Computed values

1. chalcopyrite MgN2Si (I-42d, tetragonal): DFT (PBE) (remark: without LO-TO splitting) ω_max(Γ) 850 cm^-1 [measured: MgN2Si (wurtzite-derived orthorhombic, Pna21): highest zone-centre phonon 1026 cm⁻¹ (powder, Raman)]
2. Ge2SSe (R-3m, rhombohedral): DFT (PBE) (remark: without LO-TO splitting) ω_max(Γ) 193 cm^-1
3. BiSn (I-4m2, tetragonal), (100) in-plane biaxial strain of +1.2%: PET-OMat-S (machine-learned potential) (remark: without LO-TO splitting) ω_max(Γ) 76 cm^-1
4. FeIP (Pmn21, orthorhombic), under uniaxial strain of -2% in the [010] direction: DFT (PBEsol) (remark: without LO-TO splitting) ω_max(Γ) 397 cm^-1
5. AlGaN2 (P3m1, trigonal): DFT (PBEsol) (remark: without LO-TO splitting) ω_max(Γ) 700 cm^-1
6. CuPt-ordered AsIn2P, under uniaxial strain of -1% in the [0001] direction: DFT (PBE) (remark: without LO-TO splitting) ω_max(Γ) 294 cm^-1
7. Ag2BiNaS4 (I-42m, tetragonal): SevenNet-l3i5 (machine-learned potential) (remark: without LO-TO splitting) ω_max(Γ) 259 cm^-1
8. wurtzite SZn (P63mc, hexagonal): DFT (PBEsol) (remark: without LO-TO splitting) ω_max(Γ) 336 cm^-1 [measured: SZn (F-43m): highest zone-centre phonon 276.9 cm⁻¹ (inelastic neutron scattering at room temperature)]
9. B2C2HgNa (P-3m1, trigonal): rVV10 (remark: without LO-TO splitting) ω_max(Γ) 776 cm^-1
10. Pt4Pd (R-3m): EAM (force field) (remark: without LO-TO splitting) ω_max(Γ) 182 cm^-1
11. NaCl-type BaSe: MACE-MPA-0 (machine-learned potential) (remark: without LO-TO splitting) ω_max(Γ) 106 cm^-1 [measured: highest zone-centre phonon 100 cm⁻¹ (infrared reflection TO mode)]
12. AsGaInP (P-4m2, tetragonal), (001) in-plane biaxial strain of +0.75%: PET-MAD-S 1.6 (machine-learned potential) (remark: without LO-TO splitting) ω_max(Γ) 337 cm^-1
13. O4TeZr (Cmmm, orthorhombic): DFT (PBEsol) (remark: without LO-TO splitting) ω_max(Γ) 680 cm^-1
14. AlAs3Ga2 (Imm2, orthorhombic), under uniaxial strain of -0.8% in the [010] direction: GFN1-xTB (tight binding) (remark: without LO-TO splitting) ω_max(Γ) 328 cm^-1
15. Mg2O4Si (P-3m1, trigonal): r2SCAN meta-GGA (remark: without LO-TO splitting) ω_max(Γ) 983 cm^-1 [measured: Mg2O4Si (Fd-3m): highest zone-centre phonon 834 cm⁻¹ (Raman)]
16. wurtzite GaN (P63mc), +2% biaxial strain in the (0001) plane, other dimensions held: GFN1-xTB (tight binding) (remark: without LO-TO splitting) ω_max(Γ) 444 cm^-1 [measured: unstrained GaN (P63mc): highest zone-centre phonon 692 cm⁻¹ (300 K, inelastic x-ray scattering)]
17. Cs2FI (R-3m, rhombohedral), at 4.5 GPa: DFT (PBE) (remark: without LO-TO splitting) ω_max(Γ) 175 cm^-1
18. tetragonal BaTiO3 (P4mm), at 2 GPa: DFT (PBEsol) (remark: without LO-TO splitting) ω_max(Γ) 515 cm^-1 [measured: BaTiO3 (P4mm) at ambient pressure: highest zone-centre phonon 515 cm⁻¹ (single crystal, Raman)]
19. O4SnTe (Cmmm, orthorhombic): DFT (PBE) (remark: without LO-TO splitting) ω_max(Γ) 629 cm^-1
20. PTa (I41md, tetragonal): DFT (PBE) (remark: without LO-TO splitting) ω_max(Γ) 403 cm^-1 [measured: highest zone-centre phonon 411 cm⁻¹ (single crystal, Raman at room temperature)]
21. In3N5Y2 (I4/mmm, tetragonal): PET-OMat-S (machine-learned potential) (remark: without LO-TO splitting) ω_max(Γ) 558 cm^-1
22. Cu2NiPt (Pmm2, orthorhombic): MACE-MPA-0 (machine-learned potential) (remark: without LO-TO splitting) ω_max(Γ) 225 cm^-1
23. BiO3Ru (R3c, rhombohedral): DFT (PBEsol) (remark: without LO-TO splitting) ω_max(Γ) 564 cm^-1
24. AlGaP3Tl (Imm2, orthorhombic): MACE-MPA-0 (machine-learned potential) (remark: without LO-TO splitting) ω_max(Γ) 396 cm^-1
25. CuInSe2 (P-4m2): DFT (PBEsol) (remark: without LO-TO splitting) ω_max(Γ) 207 cm^-1 [measured: CuInSe2 (I-42d): highest zone-centre phonon 212 cm⁻¹ (unpolarised far-infrared reflectivity)]
26. Lu2MgO6Ti (P4/mmm, tetragonal): DFT (PBEsol) (remark: without LO-TO splitting) ω_max(Γ) 850 cm^-1
27. FeCuSi4 (R-3m): PET-OMat-S (machine-learned potential) (remark: without LO-TO splitting) ω_max(Γ) 373 cm^-1
28. Cd2SSe (P-4m2, tetragonal): PET-OMat-S (machine-learned potential) (remark: without LO-TO splitting) ω_max(Γ) 235 cm^-1
29. InNaSe2 (R-3m, rhombohedral), under uniaxial strain of +1.2% in the [1-100] direction: revPBE+D3(BJ) (remark: without LO-TO splitting) ω_max(Γ) 216 cm^-1
30. Cr3GaInMn (P4mm, tetragonal): PET-OMat-S (machine-learned potential) (remark: without LO-TO splitting) ω_max(Γ) 317 cm^-1
31. BiLi (P4/mmm, tetragonal), under uniaxial strain of +0.8% in the [100] direction: MACE-MPA-0 (machine-learned potential) (remark: without LO-TO splitting) ω_max(Γ) 237 cm^-1
32. TaIrCo2 (P4/mmm), +1.12% shear strain between [110] and [001]: PET-OMat-S (machine-learned potential) (remark: without LO-TO splitting) ω_max(Γ) 238 cm^-1